cryolite-type K3YF6 in P2_1/c was studied in rVV10, where its V/N equals 18.5 Å3/atom.
Pt5Se4 in P21/c was studied in B3LYP, where its E_form equals -0.41 eV per atom. When Pt5Se4 (P21/c) is measured, the formation enthalpy is -241.67 kJ/mol.
Tl4Ta2S11 in P-1 was studied in vdW-DF2, where its unit cell dimension a equals 8.284 Å, its lattice parameter b equals 9.212 Å, its unit-cell edge length c equals 13.898 Å, its unit cell angle ∠(b, c) equals 71.28 deg, its unit-cell angle β equals 89.16 deg and its lattice angle γ equals 85.90 deg.
pyrite-type MnS2 was studied in optB86b-vdW, where its bulk elastic modulus equals 148 GPa. Measurements on it find a bulk modulus of 76 GPa (hauerite, powder, isothermal, static compression).
1T-VSe2 was studied in BLYP (remark: it relaxed far from the starting structure), where its unit cell dimension a equals 3.509 Å and its unit-cell edge length c equals 12.254 Å. In the lab, it shows a = 3.355, c = 6.108 Å (1T trigonal, powder x-ray diffraction).
Within DFT (LDA), rutile SnO2 in P42/mnm is found to have a V/N of 11.9 Å3/atom. Experiment gives it a volume of 11.92 Å³/atom (diffraction).
Within G₀W₀@r2SCAN, wurtz-kesterite Li2ZnSnSe4 (on the r2SCAN structure) is found to have a calculated bandgap of 3.11 eV. In the lab, it shows a band gap of 1.87 eV (monoclinic).
orthorhombic Ru2Si3 was studied in DFT (LDA), where its unit cell dimension a equals 10.965 Å, its lattice parameter b equals 8.885 Å and its unit-cell edge length c equals 5.488 Å. Experiment gives it a = 10.991, b = 8.905, c = 5.495 Å (diffraction, on the paper's own axes).
Re2P (rhenium phosphide) in Pnma was studied in PBE+D3, where its unit cell dimension a equals 5.534 Å, its lattice parameter b equals 2.926 Å and its unit-cell edge length c equals 10.010 Å. As measured, Re2P (Pnma) has a = 5.54, b = 2.939, c = 10.04 Å (diffraction, on the paper's own axes).
Within revPBE+D3, Be in P63/mmc is found to have an elastic constant C33 of 462 GPa, an elastic constant C44 of 198 GPa and an elastic constant C66 of 169 GPa. Experimentally, it has a C33 of 336.4 GPa (hcp, single crystal), a C44 of 154.9 GPa (hexagonal, single crystal) and a C66 of 132.8 GPa (hexagonal, single crystal, 298 K).
tetragonal CsPb2Br5 was studied in optB88-vdW, Reuss's bound, as under hydrostatic pressure, where its bulk elastic modulus equals 17 GPa. As measured, it has a bulk modulus of 11.5 GPa (tetragonal layered, high-pressure diffraction).
tetragonal Mn2Sb in P4/nmm was studied in BLYP, where its V/N equals 17.8 Å3/atom. Measurements on it find a volume of 18.17 Å³/atom (diffraction).
Within r2SCAN-L, TlBiTe2 (thallium bismuth telluride) in R-3m is found to have a calculated smallest direct gap of 0.72 eV.
Within r2SCAN0, distorted inverse spinel LiCuVO4 is found to have a calculated bandgap of 4.48 eV. Measurements on it find an optical gap of 2.15 eV (single crystal, along b, ellipsometry on cooling).
Within B3LYP, layered LiCoO2 is found to have a calculated smallest direct gap of 4.41 eV.
eta-TiNi3 in P6_3/mmc was studied in r2SCAN+D4, where its bulk elastic modulus equals 219 GPa.
NaCl-type BaS (on the r2SCAN+rVV10 structure) was studied in r2SCAN+rVV10 with independent particles and G0W0's gap, at 589 nm, where its optical refractive index equals 2.08 and its double refraction equals 0.000. As measured, BaS (Fm-3m) has a refractive index of 2.075 (long-wavelength limit, n infinity).
Within DFT-PBE, β-FeSi2 is found to have a net spin moment of 0.00 μB/atom.
cubic Mg2Si was studied in BLYP, where its V/N equals 22.0 Å3/atom. Measurements on it find a volume of 21.22 Å³/atom (diffraction).
rutile-type FeF2 was studied in BLYP, where its elastic constant C33 equals 143 GPa, its elastic constant C44 equals 31.8 GPa and its elastic constant C66 equals 66.1 GPa. Experiment gives it a C33 of 173.2 GPa (298 K).
antifluorite Li2O was studied in PBE+D3, where its E_form equals -1.99 eV per atom. Experiment gives it a formation enthalpy of -598 kJ/mol (298 K, Kubaschewski thermochemical tables).
Within DFT-r2SCAN, YAG (Y3Al5O12) in Ia-3d is found to have a static dielectric constant of 11.1. When it is measured, the static permittivity is 10.8 (garnet, ceramic).
Within HSE06, corrected for spin-orbit coupling, full-Heusler Pd2HfGa is found to have an E_form of -0.86 eV per atom.
gray tin (Sn) was studied in BLYP (remark: the same as without the splitting, since it has no polar mode), where its frequency of the highest optical mode at Γ with LO–TO splitting equals 158 cm⁻¹. Experimentally, Sn (Fd-3m) has a zone-centre LO phonon of 197 cm⁻¹ (α, 300 K).
Within revPBE, hexagonal CdSe is found to have a calculated bandgap of 0.61 eV. Experimentally, it has a band gap of 1.75 eV (298 K).
Br1 La1 O1 in P4/nmm was studied in vdW-DF-cx, where its E_form equals -3.11 eV per atom.
CsTi3Bi5 in P6/mmm was studied in MS2, where its modulus of elasticity in shear (isotropic) equals 16.2 GPa, its E (polycrystalline average) equals 40.2 GPa, its isotropic Poisson's ratio equals 0.240, its elastic constant C11 equals 90.8 GPa, its elastic constant C12 equals 35.3 GPa and its elastic constant C13 equals 10.9 GPa.
Within B3LYP, spinel ZnGa2O4 in Fd-3m is found to have a calculated bandgap of 4.49 eV.
Within DFT-r2SCAN, alpha-KHF2 in I4/mcm is found to have a calculated smallest direct gap of 8.02 eV.
Within rVV10, EuZn2P2 in P-3m1 is found to have a unit cell dimension a of 4.113 Å and a unit-cell edge length c of 6.870 Å. As measured, it has a = 4.087 Å (trigonal CaAl2Si2-type, experimental lattice parameter from earlier work).
Within vdW-DF2, full-Heusler Ru2VSi is found to have an E_form of -0.36 eV per atom.
Within PET-OMATPES (a learned potential that was trained on r2SCAN), at its own relaxed structure and not DFT's, alpha-ZrSi in Pnma is found to have an E_form of -0.97 eV per atom. Experimentally, ZrSi (Pnma) has a formation enthalpy of -37 kcal/mol (FeB type, 298 K).